Task: estimate the GGA-PBEsol result for Si substituting for Ge in MgY2Ge2 in P4/mbm (25% Si).
Answer: unit-cell edge length a 7.180 Å, lattice parameter c 4.185 Å, ⟨dNN⟩ at the dopant site 2.460 Å and volume change per atom -0.745 %

Q: What does GGA-PBE give for SnSe2O6 in Pa-3?
A: The unit-cell edge length a is 8.385 Å.
As measured, it has a = 8.172 Å (single crystal, single-crystal X-ray diffraction).